Formula & Space group & System & Method & Remark & Result & lab value \\
\hline
NdS (neodymium monosulfide) & Fm-3m, No. 225 & [001] axis strained uniaxially by -2.4% & PBE & - & lowest zone-center optical phonon frequency (negative if imaginary) 238.5 1/cm & - \\
WGe & P-6m2, No. 187 & - & AM05 & without LO-TO splitting & highest phonon wavenumber at q = 0 (without LO–TO splitting) 280 1/cm & - \\
3R-tantalum disulphide & - & - & LDA & - & density of states at the Fermi energy 0.785 states/eV per atom; mean magnitude of the group velocity on the Fermi surface 2.790 10⁵ m/s & - \\
RuB₂ (ruthenium diboride) & Pmmn, No. 59 & - & PBE & - & density of states within about 0.4 eV of the Fermi energy 0.249 states/eV per atom; free-carrier plasma energy averaged over all directions 3.549 eV; directionally averaged resistivity–mean free path product 19.15 10⁻¹⁶ Ω m² & - \\
Ba₂Hf₇Se₁₆ & R-3, No. 148 & - & LDA & - & harmonic average of the effective mass of holes over crystal directions 0.995 mₑ & - \\
Rb₃Y₂P₃ & R-3m, No. 166 & - & r2SCAN & - & calculated bandgap 0.00 eV & - \\
Ga₄TeSe₃ & P3m1, No. 156 & - & PET-OMAD-S+D3(BJ) (machine-learned potential) & - & B0 37 GPa & - \\
NaCu₃O₂ & R-3m, No. 166 & - & PBEsol & doubtful & conduction-band effective mass 3.09 mₑ & - \\
TiSiO₄ (titanium orthosilicate) & F-43m, No. 216 & - & MACE-MPA-0 (machine-learned potential) & - & Voigt–Reuss–Hill shear modulus 26.75 GPa; VRH Young's modulus 73.97 GPa; maximum zone-centre vibrational frequency of the computational cell 1088 1/cm & - \\
HfO₂ (hafnium(IV) oxide) & P4₂/nmc, No. 137 & - & LDA & - & a 3.527 Å; lattice parameter c 5.075 Å; theoretical density 11.07 g/cm³; mean NN distance 2.051 Å & HfO2 (phase not stated): density = 10.108 g/cm³ (X-ray diffraction) \\
CuPt-ordered In₂PAs & R3m, No. 160 & - & PBEsol & doubtful & Voigt–Reuss–Hill shear modulus 28.31 GPa; VRH Young's modulus 73.27 GPa; C11 103.4 GPa; C12 42.27 GPa; C13 33.04 GPa; C33 110.1 GPa & - \\
GeSi₃ & R3m, No. 160 & - & PBE & - & calculated bandgap 0.56 eV & - \\
hexagonal tungsten mononitride & P-6m2, No. 187 & biaxially strained by +1% in the (0001) plane & WC & - & average volume per atom 10.3 Å^3/atom & unstrained WN (P-6m2): volume = 10.23 Å³/atom (diffraction) \\
B2 LiPd & - & - & PBEsol & - & B0 87 GPa & - \\
CdHgSTe & P3m1 & -0.5% uniaxial strain along [0001] & Stillinger-Weber (force field) & without LO-TO splitting & highest phonon wavenumber at q = 0 (without LO–TO splitting) 329 1/cm & - \\
MoWSe₄ & P-3m1, No. 164 & [11-20] axis strained uniaxially by +2.4% & PBE & - & calculated bandgap 0.74 eV & Mo0.5W0.5Se2 (monolayer, P63/mmc): optical gap = 1.63 eV (monolayer, 12 K, photoluminescence) \\
BaSrTi₂O₆ (BST 50/50) & P4/mmm, No. 123 & -1.5% (110) biaxial strain, out-of-plane dimension fixed & GLLB-SC & - & harmonic average of the effective mass of holes over crystal directions 1.356 mₑ & - \\
TiMoCo₄ & F-43m, No. 216 & [111] axis strained uniaxially by +1.5% & EAM (force field) & - & average volume per atom 13.2 Å^3/atom & - \\
Al3PAs2 & P3m1 & +1.5% biaxial strain in the (0001) plane & PBE+D3(BJ) & - & average volume per atom 22.5 Å^3/atom & - \\
B3 magnesium telluride & - & - & LDA & without LO-TO splitting & highest phonon wavenumber at q = 0 (without LO–TO splitting) 247 1/cm & MgTe (phase not stated): zone-centre TO phonon = 235 cm⁻¹ (300 K, Raman spectroscopy) \\
La₃Ru₄Fe₄B₆ & Fmm2, No. 42 & - & PET-OMat-S (machine-learned potential) & - & average volume per atom 13.2 Å^3/atom & - \\
SiO₂ (silicon(IV) oxide) & P6₂22, No. 180 & [1-100] axis strained uniaxially by +1% & r2SCAN & doubtful & harmonic average of the effective mass of holes over crystal directions 2.436 mₑ & - \\
CdZnTe₂ & P3m1, No. 156 & - & PET-MAD-S 1.6 (machine-learned potential) & - & lowest zone-center optical phonon frequency (negative if imaginary) 32.84 1/cm & - \\
BaSrHf₂O₆ & Fm-3m, No. 225 & - & HSE06@PBE & doubtful: the cell's symmetry or starting geometry may have kept it from a lower structure & calculated bandgap 5.44 eV & - \\